First-principles data

With TPSS, we obtain for cubic PbCoIrMn (No. 216) (same cell size and shape as MnIrCoGe) a DOS within ~0.2 eV of EF of 0.232 states/eV per atom, a mean Fermi speed of 7.097 10⁵ m/s, a spin polarization near the Fermi level of 90.43 % and a highest spin magnetic moment among all atomic sites of 3.280 μ_B.
With r2SCAN, we obtain for orthorhombic GaCuTiMg (No. 47) an average volume per atom of 15.5 Å^3/atom.
Calculations on orthorhombic Ag2V (No. 71) with r2SCAN (remark: not the ground state; doubtful; without LO-TO splitting) yield a highest optical phonon frequency at Γ of 202 cm^-1.
Calculations on orthorhombic SnPbS3 (No. 63) with PET-MAD-S 1.6 (machine-learned potential) yield an average volume per atom of 23.8 Å^3/atom.
With r2SCAN, we obtain for monoclinic LiGeBiSe3 (No. 6) a ΔE relative to the P3m1 ordered structure (33% unlike pairs) of 15.36 meV atom⁻¹.
Calculations on CoPtNi2Si5 (Imm2) with PBEsol yield an average volume per atom of 13.2 Å^3/atom.
With HSE06, we obtain for Ca2AuO2Cl (R-3m) (remark: doubtful: the k-points may have missed a band edge, or a crossing of bands) a calculated band gap of 4.05 eV.
Calculations on W2Ni (I4/mcm) with PET-OMat-S (machine-learned potential) yield an average volume per atom of 14.3 Å^3/atom.
With WC, we obtain for MnRhCoSi (F-43m) (-3% biaxial strain in the (001) plane, other dimensions held) a magnetic moment per atom of 1.23 Bohr magnetons per atom.
With LDA (VWN), we obtain for NaCl-type PuSb a magnetic moment per atom of 2.50 Bohr magnetons per atom. Experiment gives PuSb (Fm-3m) a saturation moment per atom of 0.335 μB (magnetization along the easy [100] axis).
With MACE-MPA-0 (machine-learned potential), we obtain for SnGeSi2O8 (Pm) (remark: without LO-TO splitting) a highest optical phonon frequency at Γ of 855 cm^-1.
Calculations on La2Ru3CoPb4 (P-4m2) with HSE06 (remark: without LO-TO splitting) yield a highest optical phonon frequency at Γ of 231 cm^-1.
With PET-OMat-S (machine-learned potential), we obtain for trigonal Zn5BeTe6 (No. 156) an average volume per atom of 28.4 Å^3/atom.
Calculations on trigonal Ru3Mo2 (No. 156) (8 GPa) with PBEsol yield a DOS within ~0.2 eV of EF of 0.876 states/eV per atom.
Calculations on tetragonal AlInNa2Te4 (No. 82) with r2SCAN yield an elastic-constant Debye temperature TD of 134.7 K.
With PBE0, we obtain for Sc2GeTe4 (Fd-3m) a calculated smallest valence-to-conduction band gap at the same k-point of 1.531 eV.
With r2SCAN, we obtain for hexagonal PbPd2 (No. 194) ((0001) in-plane biaxial strain of -2%) a lattice parameter a of 4.567 angstrom, a c-axis length of 5.860 angstrom, a crystallographic density Dx of 13.18 g/cm3, a mean nearest-neighbour (NN) spacing of 2.734 angstrom, a shortest Pd–neighbor distance in the first coordination shell of 2.637 angstrom and a maximum distance from Pd to its first-shell neighbors of 3.016 angstrom.
With HLE16, we obtain for CS2 (P42/mnm) (at 4 GPa) (remark: doubtful) an orientationally averaged effective hole mass (harmonic average) of 0.968 m0.
With HISS, we obtain for orthorhombic Sn3Mg4 (No. 71) (1.5 GPa) a calculated band gap of 0.00 eV.
With r2SCAN+rVV10, we obtain for orthorhombic ZrNiCoSi2 (No. 22) (same cell size and shape as CoPdZrSi2) a magnetic moment per atom of 0.26 Bohr magnetons per atom.
With OFR2, we obtain for trigonal Mn6N (No. 162) a DOS within ~0.2 eV of EF of 1.054 states/eV per atom.
With B3PW91, we obtain for monoclinic CdBH5 (No. 15) a calculated smallest valence-to-conduction band gap at the same k-point of 3.960 eV.
Calculations on rhombohedral CdPb3Se2Te2 (No. 166) ((11-20) in-plane biaxial strain of -1.5%) with r2SCAN yield an average volume per atom of 29.9 Å^3/atom.
Calculations on K4Li2AlGaP4 (I222) (-0.75% biaxial strain in the (001) plane) with r2SCAN yield a CBM effective mass of 0.70 m0.
Calculations on hexagonal Sc2PAs (No. 194) with TM yield an average volume per atom of 19.6 Å^3/atom.
With PET-MAD-S 1.6 (machine-learned potential), we obtain for tetragonal Cd5SeTe4 (No. 82) a lowest zone-center optical phonon frequency (negative if imaginary) of 39.52 cm^-1.
Calculations on orthorhombic PdNiLi2Cs2Se4 (No. 25) with PBEsol yield a heat of formation of -0.72 eV atom⁻¹.
With SOGGA, we obtain for cubic Ru7Ti (No. 225) an average volume per atom of 13.4 Å^3/atom.
With r2SCAN, we obtain for Hg3Zn5S5Se3 (P3m1) (-0.5% biaxial strain in the (0001) plane) an E_strained − E_unstrained of 0.414 meV atom⁻¹ and a mean in-plane stress σ∥ (positive = tensile) of -0.532 GPa.
Calculations on rhombohedral Sc2STe2 (No. 166) (+1.6% biaxial strain in (0001), no Poisson relaxation) with rev-vdW-DF2 yield a DOS within ~0.2 eV of EF of 0.137 states/eV per atom, an E_strained − E_unstrained of 3.375 meV atom⁻¹ and a mean in-plane stress σ∥ (positive = tensile) of 1.461 GPa.
With rev-vdW-DF2, we obtain for monoclinic Pt2Ta2HfS10 (No. 12) ((001) in-plane biaxial strain of +1.5%) a DOS within ~0.4 eV of EF of 0.301 states/eV per atom, an E_strained − E_unstrained of 2.239 meV atom⁻¹ and a mean in-plane stress σ∥ (positive = tensile) of 1.243 GPa.
With HSE06, we obtain for trigonal Zn3Hg3Se5Te (No. 156) an average volume per atom of 27.3 Å^3/atom.